First-principles data

crystal; space group; theory; result; experiment
Fe2O2(TeO3); P-1; r²SCAN+U; "density 4.98 g/cm³; energy above competing phases 86 meV/atom"; -
V2Ga2In2O11; P321; r²SCAN+rVV10; magnetic moment 0.00 μB per atom; -
InScMgSe4; Imma; r²SCAN+rVV10; formation energy -1.35 eV per atom; -
tetradymite-type Sb2Te2Se; -; rev-vdW-DF2; calculated band gap 0.00 eV; band gap 0.34 eV (296 K, optical transmission)